trigonal Cs-Rb-K-Bi compound Cs3RbK2Bi2 [P3m1, trigonal] by DFT (PBEsol) => near-Fermi-level density of states (DOS, window half-width ≈ 0.4 eV) 0.788 states/eV per atom
rhombohedral Ba-Pt-Au compound Ba3PtAu8 [R-3m, rhombohedral] by MS1 => near-Fermi-level density of states (DOS, window half-width ≈ 0.4 eV) 0.449 states/eV per atom
Ni2Pd2Si [Cmmm], 1 + 1 superlattice by LAK => near-Fermi-level density of states (DOS, window half-width ≈ 0.4 eV) 0.680 states/eV per atom
Ba2Au2GaSn [P21/c], 2 + 2 superlattice by r²SCAN+SOC => near-Fermi-level density of states (DOS, window half-width ≈ 0.4 eV) 0.580 states/eV per atom
monoclinic LuBiO4 (lutetium bismuth oxide) [C2/c, monoclinic] by HSE06 hybrid DFT (remark: doubtful: the cell may not be fully relaxed) => hole eff. mass (directional harmonic avg.) 3.511 m₀
monoclinic Cs2NiRhS4 (cesium nickel rhodium sulfide) [P2/c, monoclinic], 2/2 superlattice by r2SCAN meta-GGA => crystal density 5.183 g/cm³, avg. NN distance r_NN 2.625 Å, a-axis length 7.743 Å, unit cell dimension b 7.446 Å, lattice parameter c 6.399 Å, interaxial angle β in the conventional cell 105.2 °
HfCoB3 [Cmcm] by HSE06 hybrid DFT => near-Fermi-level density of states (DOS, window half-width ≈ 0.4 eV) 0.124 states/eV per atom
orthorhombic Fe-Ni compound FeNi5 [Cmmm, orthorhombic] by DFT (PBEsol) => magnetization M 0.96 μB/atom
orthorhombic Mo-Co-Rh-Al compound MoCoRhAl3 [Pmma, orthorhombic], 2/2 superlattice by r2SCAN meta-GGA => enthalpy of formation -0.58 eV per atom
MgZnS2 [P3m1], 1 + 1 superlattice by HISS => B_0 70 GPa
tetragonal K2ZnCdF6 (potassium zinc cadmium fluoride) [P4/mmm, tetragonal], 1/1 superlattice by BLYP+D3(BJ) => effective mass of electrons 0.46 m₀
monoclinic Ir-Pt-Co-Ni compound Ir3PtCoNi [Pc, monoclinic], 2/2 superlattice by r2SCAN meta-GGA => magnetization M 0.55 μB/atom
monoclinic LaFeC2 (lanthanum iron carbide) [Cc, monoclinic] by HSE06 hybrid DFT => calculated energy gap 0.00 eV
Y2Si3Ge3 [C2/m], 2 + 2 superlattice by r2SCAN meta-GGA => near-Fermi-level density of states (DOS, window half-width ≈ 0.4 eV) 0.326 states/eV per atom
cubic Y3ZnN (yttrium zinc nitride) [Pm-3m, cubic] by DFT (PBEsol) => B_0 89 GPa
rhombohedral Pt-Au-Ag compound PtAuAg2 [R-3m, rhombohedral], 1/1 superlattice by vdW-DF3-opt1 => volume 16.3 A^3/atom
orthorhombic Pt-Cd-In compound Pt10CdIn [Cmmm, orthorhombic], 1/1 superlattice by MS-PBEl => calculated energy gap 0.00 eV
trigonal Bi2ClISe2 [P3m1, trigonal], 2/2 superlattice by r²SCAN+D3(BJ) => crystal density 6.346 g/cm³, avg. NN distance r_NN 2.926 Å, a-axis length 4.163 Å, lattice parameter c 25.75 Å, avg. distance from I to its 3 NNs 3.243 Å, avg. distance from Cl to its 3 NNs 2.934 Å
orthorhombic Sc-Ni-Ru-Ga compound Sc2NiRuGa2 [Pmma, orthorhombic], 1/1 superlattice by r2SCAN meta-GGA => crystal density 6.848 g/cm³, avg. NN distance r_NN 2.631 Å, a-axis length 5.190 Å, unit cell dimension b 5.162 Å, lattice parameter c 7.043 Å, avg. distance from Ru to its 12 NNs 2.785 Å
hexagonal In-Sn-Cu compound InSnCu2 [P-6m2, hexagonal], 3/3 superlattice by DFT (PBEsol) => near-Fermi-level density of states (DOS, window half-width ≈ 0.4 eV) 0.364 states/eV per atom
rhombohedral V3Mo3Si2 (vanadium molybdenum silicide) [R-3, rhombohedral], 2/2 superlattice by DFT (PBEsol) => enthalpy of formation -0.52 eV per atom
orthorhombic Sr-Al-In-Bi compound Sr2AlInBi4 [Pmma, orthorhombic], 2/2 superlattice by HISS+SOC => calculated energy gap 0.00 eV
tetragonal Zr-Ti-Ir-Cu compound ZrTiIr4Cu2 [P4/mmm, tetragonal], 1/1 superlattice by vdW-DF-cx (remark: doubtful: it includes the strain energy of another functional's geometry) => enthalpy of formation -0.55 eV per atom
PbHfO3 [Amm2] by MACE-MPA-0+D3(BJ) (machine-learned potential) => enthalpy of formation -2.79 eV per atom
hexagonal Y-Lu compound YLu [P-6m2, hexagonal], 3/3 superlattice by DFT (PBEsol) => enthalpy of formation 0.01 eV per atom
tetragonal BCRu2Y4Zn2 [P4/mmm, tetragonal], 1/1 superlattice by MACE-MPA-0 (machine-learned potential) => polycrystalline shear modulus in the Voigt-Reuss-Hill approximation 37.66 GPa, modulus of elasticity (Hill average) 99.15 GPa, c11 114.3 GPa, c12 69.66 GPa, c13 45.47 GPa, c33 306.2 GPa
trigonal FrKAg2Te2 (francium potassium silver telluride) [P-3m1, trigonal] by DFT (PBEsol) => c33 27.78 GPa, c44 12.03 GPa, ν (Hill average) 0.261, polycrystalline longitudinal sound velocity 2.822 km/s, transverse wave speed c_T in a polycrystalline solid 1.604 km/s, Debye temperature derived from elastic moduli 164.0 K
orthorhombic La-Ce-Au-Ga compound La2Ce2Au3Ga [Pmm2, orthorhombic], 1/1 superlattice by mBEEF => near-Fermi-level density of states (DOS, window half-width ≈ 0.4 eV) 1.193 states/eV per atom, spin polarisation in the vicinity of the Fermi level 39.52 %, maximum local spin moment 1.107 μB
tetragonal SrPtSn2Ge (strontium platinum tin germanide) [I4mm, tetragonal] by r2SCAN meta-GGA => enthalpy of formation -0.66 eV per atom
CdAlPd2 [Fm-3m] by PET-MAD-S 1.6 (machine-learned potential) => volume 15.7 A^3/atom
tetragonal Cl2CrFIn [P4/mmm, tetragonal] by CHGNet 0.3.0 (machine-learned potential) => c44 7.04 GPa, Γ-point frequency of the computational cell's topmost phonon branch 430.4 cm^-1, ν (Hill average) 0.375, polycrystalline longitudinal sound velocity 3.473 km/s, transverse wave speed c_T in a polycrystalline solid 1.553 km/s, Debye temperature derived from elastic moduli 183.5 K
hexagonal CeCuSi (cerium copper silicide) [P63/mmc, hexagonal] by HSE06 hybrid DFT => volume 21.0 A^3/atom [measured: volume = 20.44 Å³/atom (diffraction)]